Q: What does DFT (r2SCAN) give for Ni5CuAl2 [#139]?
A: The Al NQCC (absolute value) is 1.70 MHz and the highest Al NQR frequency is 0.499 MHz.

Task: estimate the r2SCAN+U result for Ag2PuO4 [#65].
Answer: zz component of the Ag electric-field-gradient tensor in its principal axis system -19.4 ×10²¹ V/m² and silver electric field gradient (EFG) asymmetry parameter 0.22

Q: What does r2SCAN+rVV10 give for TbTeI [#59]?
A: The in-plane conduction-band effective mass is 0.63 m₀, the electron DOS mass mde is 1.5 m₀, the CB effective density of states at 300 K is 4.6e+19 cm^-3, the energy separation between the two lowest conduction bands is 0.00 eV, the hole effective mass mh* is 0.54 m₀ and the in-plane hole effective mass m*h,∥ is 0.36 m₀.

Task: estimate the DFT (r2SCAN) result for MnRh2Ga4 [#123].
Answer: dNN(Rh–Ga) 2.52 angstrom and dNN(Mn–Ga) 2.62 angstrom

Task: estimate the r2SCAN+rVV10 result for Ba4La3YTe8 [#166].
Answer: Fermi-level DOS projected onto Ba 5d orbitals (per eV per Ba atom) 0.52, Fermi-level DOS projected onto La 5d orbitals (per eV per La atom) 1.02, Fermi-level DOS projected onto La 4f orbitals (per eV per La atom) 0.17, Fermi-level DOS projected onto Y 4d orbitals (per eV per Y atom) 1.02, Fermi-level DOS projected onto Te 5s orbitals (per eV per Te atom) 0.003 and Fermi-level DOS projected onto Te 5p orbitals (per eV per Te atom) 0.061

Task: estimate the DFT (r2SCAN) result for ZrNi2Rh [#123].
Answer: bare Drude plasma energy 4.05 eV, smallest principal value of unscreened ħω_p 3.95 eV, lowest volume plasmon energy Ep 9.69 eV, opaque-surface solar absorptance α_sol 43 %, visible light transmission (VLT) through a 10 nm film 9 % and hyperbolic bandwidth 0.00 eV

Task: estimate the DFT (r2SCAN) result for YMn6Al6 [Imm2].
Answer: volume scaling exponent of the magnetic moment 1.05 and bulk modulus (K) 86.8 GPa

Task: estimate the r2SCAN+rVV10 result for P3N3Br3F3 [#36].
Answer: valence-band separation Ev1 − Ev2 0.07 eV

Q: What does DFT (r2SCAN) give for Li2AuGe [#216]?
A: The shear elastic modulus is 34.7 GPa, the elastic modulus (E) is 89.7 GPa, the Poisson's ratio is 0.29, the ρ is 7.99 g cm⁻³, the bulk modulus (K) is 71.7 GPa and the Ranganathan–Ostoja-Starzewski anisotropy index is 3.9.

Task: estimate the DFT (r2SCAN) result for BaIrAl9 [#194].
Answer: average Bader volume of Ba 25.9 Å3, average Bader volume of Ir 40.7 Å3 and average Bader volume of Al 15.8 Å3

Task: estimate the DFT (r2SCAN) result for Mg3NbPd4 [#123].
Answer: formation energy -0.6 eV per atom

Q: What does r2SCAN+rVV10 give for CsNa2As [#59]?
A: The theoretical electronic band gap is 0.6 eV.

Q: What does DFT (r2SCAN) give for V3Fe4Zn [#166]?
A: The L* (CIELAB colour) is 76, the CIELAB a* is 1, the CIE b* is -5 and the chroma C* is 5.

Task: estimate the r2SCAN+U result for huntite-type yttrium chromium borate.
Answer: average Bader volume of Y 12.8 Å3, average Bader volume of Cr 7.7 Å3, average Bader volume of B 1.4 Å3 and average Bader volume of O 12.7 Å3

Q: What does DFT (r2SCAN) give for Sc3AgAl3Si2 [#189]?
A: The number of electrons in occupied 3p states per Si atom is 3.2 and the Si 3p-band center vs. EF (occupied states) is -3.49 eV.

Q: What does r2SCAN+rVV10 give for C30H16Cl2CuN4O4 [#2]?
A: The electron effective mass along the b axis is 2.1 m₀.

Q: What does r2SCAN shifted to the HSE06 gap give for CsGaTiO4 [#8]?
A: The RI (long-wavelength limit) is 1.72, the electronic part of the relative permittivity (εel) is 2.97, the refractive index n (λ = 589 nm) is 1.75, the long-wavelength refractive-index anisotropy is 0.025, the refractive-index anisotropy at 589 nm is 0.026 and the νd is 39.
As measured, CsGaTiO4 (alloy, Pbcm) has a refractive index of 1.776 (at 589 nm, greatest principal value, immersion).

Task: estimate the hybrid DFT (HSE06) result for CoCrSe4 [#10].
Answer: theoretical electronic band gap 0.0 eV

Task: estimate the r2SCAN+rVV10 result for C12H14Cl4N2O2U [P-1].
Answer: bulk-to-shear modulus ratio 2.90, longitudinal wave velocity 3.26 km/s, speed of sound (transverse waves) 1.58 km/s, average sound velocity 1.78 km/s, T_Debye 232 K and theoretical minimum κL 0.69 W/mK

Task: estimate the DFT (r2SCAN) result for gamma-barium metaphosphate.
Answer: electron DOS mass mde 0.50 m₀, CB effective density of states at 300 K 9e+18 cm^-3, energy separation between the two lowest conduction bands 1.13 eV, hole effective mass mh* 12 m₀, hole density-of-states effective mass 11 m₀ and effective valence band density of states (300 K) 8.7e+20 cm^-3

Q: What does DFT (r2SCAN) give for TlC3ON3 [#15]?
A: The single-crystal elastic constant C11 is 24.0 GPa, the single-crystal elastic constant C12 is 7.1 GPa, the single-crystal elastic constant C13 is 4.7 GPa, the single-crystal elastic constant C22 is 20.8 GPa, the single-crystal elastic constant C23 is 12.3 GPa and the single-crystal elastic constant C33 is 22.6 GPa.

Task: estimate the r2SCAN+rVV10 result for Tl2InPaSe4 [P2/m].
Answer: dNN(Pa–Se) 2.81 angstrom, dNN(In–Se) 2.94 angstrom and dNN(Tl–Se) 3.23 angstrom

Q: What does r2SCAN+rVV10 give for C2H8Cl3MnN [#14]?
A: The Mn NQCC (absolute value) is 12.8 MHz and the highest Mn NQR frequency is 3.43 MHz.

Q: What does r2SCAN+rVV10 give for Sb3O2S2 [C2/m]?
A: The average Bader charge of Sb is 1.44 e, the average Bader charge of O is -1.29 e and the average Bader charge of S is -0.86 e.

Q: What does DFT (r2SCAN) give for HfZr2InN [P4/mmm]?
A: The bare Drude plasma energy is 1.97 eV, the smallest principal value of unscreened ħω_p is 1.61 eV, the lowest volume plasmon energy Ep is 15.91 eV, the opaque-surface solar absorptance α_sol is 47 %, the visible light transmission (VLT) through a 10 nm film is 19 % and the hyperbolic bandwidth is 0.00 eV.

Q: What does r2SCAN+rVV10 give for Fr3Ca2At2Br5 [#139]?
A: The dNN(Ca–Br) is 2.85 angstrom, the dNN(Ca–At) is 3.20 angstrom and the dNN(Fr–Br) is 3.87 angstrom.

Q: What does DFT (r2SCAN) give for Nb2V5W2 [P-1]?
A: The formation energy is 0.0 eV per atom.

Task: estimate the DFT (r2SCAN) result for V4WRu5 [#123].
Answer: shear elastic modulus 91.9 GPa, elastic modulus (E) 248 GPa, Poisson's ratio 0.35, ρ 10.8 g cm⁻³, bulk modulus (K) 272 GPa and Ranganathan–Ostoja-Starzewski anisotropy index 0.31

Task: estimate the DFT (r2SCAN) result for CsNbV2O8 [#11].
Answer: ρ 3.68 g cm⁻³

Q: What does r2SCAN+rVV10 give for CrPS4 [P-1]?
A: The a-axis hole effective mass is 0.90 m₀ and the hole effective mass along [010] is 4.5 m₀.

Task: estimate the r2SCAN+rVV10 result for orthorhombic potassium thioantimonate.
Answer: zz component of the Sb electric-field-gradient tensor in its principal axis system 1.16 ×10²¹ V/m², antimony electric field gradient (EFG) asymmetry parameter 0.90, Sb NQCC (absolute value) 15.2 MHz and highest Sb NQR frequency 4.09 MHz

Task: estimate the DFT (r2SCAN) result for CaLa6Rh4 [#1].
Answer: average Bader charge of Ca 1.23 e, average Bader charge of La 0.98 e and average Bader charge of Rh -1.78 e